DFT results

| Formula | Space group | Case | experiment | Method | Calculated band gap [eV] |
|---|---|---|---|---|---|
| tetragonal zinc diphosphide | - | -2.25% axial strain along [001] at fixed cross-section | unstrained ZnP2 (P43212): band gap 2.1 eV (single crystal, indirect gap) | HISS | 2.4 |
| SnSi<sub>2</sub> | I-4m2 | under biaxial strain of +1% in the (001) plane | - | DFT-r2SCAN | 0.4 |